Crystal, Space group, System, Functional, Calculated band-gap energy [eV], experiment
ZrTiO₄, #65, [001] axis strained uniaxially by -1.5%, DFT (PBE), 2.1, "unstrained ZrTiO4 (alloy, Pbcn): band gap = 3.65 eV (diffuse reflectance at room temperature)"
MoAl₂, #123, +1.5% equibiaxial strain in (001), DFT (PBE), 0.0, "unstrained MoAl2 (phase not stated): band gap = 0 eV (metallic, no gap)"